Computed values

| Formula | Space group | Case | Functional | Remark | Result | observed |
|---|---|---|---|---|---|---|
| tetragonal Ag2RaSiS4 | #121 | - | DFT-r2SCAN | - | calculated min. direct gap 2.222 eV | - |
| Al3PAs2 | I-4m2 | - | PBEsol+D3 | - | hole conductivity effective mass (directional harmonic mean) 0.272 m₀ | - |
| tetragonal lanthanum gold indium germanide LaAuInGe2 | #119 | - | DFT-PBEsol | - | C33 122.1 GPa; C44 6.34 GPa; intraband plasma frequency ωp (isotropic average) 4.821 eV; Drude plasma frequency for light polarized in the basal plane 4.092 eV; Drude plasma frequency for light polarized along c 6.019 eV; direction-averaged ρλ 18.05 10⁻¹⁶ Ω m² | - |
| Hg3Te2Cl2 | I213 | - | PBE0-1/3+SOC | - | V/N 30.7 Å³/atom | volume 29.01 Å³/atom (diffraction) |
| tetragonal intermetallic CuAg8 | #139 | - | DFT-r2SCAN | doubtful | density of electronic states g(E) within roughly 0.2 eV on either side of the Fermi level 0.245 states/eV per atom | - |
| Au3ZnGa2 | P4/mmm | on the lattice of Ir3ZnGa2 | optB88-vdW | - | density of electronic states g(E) within roughly 0.2 eV on either side of the Fermi level 0.225 states/eV per atom | - |
| tetragonal Cs2CaMgI2Br4 | #139 | - | DFT-r2SCAN | - | E_f -2.04 eV per atom | - |
| HfFeNiSi2 | I-4m2 | - | AM05 | - | lowest zone-centre optic mode frequency (negative when imaginary) 141.1 cm-1 | - |
| hexagonal tantalum rhodium phosphide TaRhP | #189 | - | revTPSS | - | density of electronic states g(E) within roughly 0.2 eV on either side of the Fermi level 0.542 states/eV per atom | - |
| tetragonal cesium ytterbium chloride Cs2YbCl4 | #139 | at 3 GPa | DFT-r2SCAN | - | calculated min. direct gap 1.012 eV | - |
| monoclinic intermetallic Au2AgNiIn2 | #5 | +2% biaxial strain in the (010) plane | DFT-PBEsol | - | calculated band gap 0.00 eV | - |
| triclinic BeAl2TeSe3 | #1 | - | DFT-PBEsol | - | V/N 23.5 Å³/atom | - |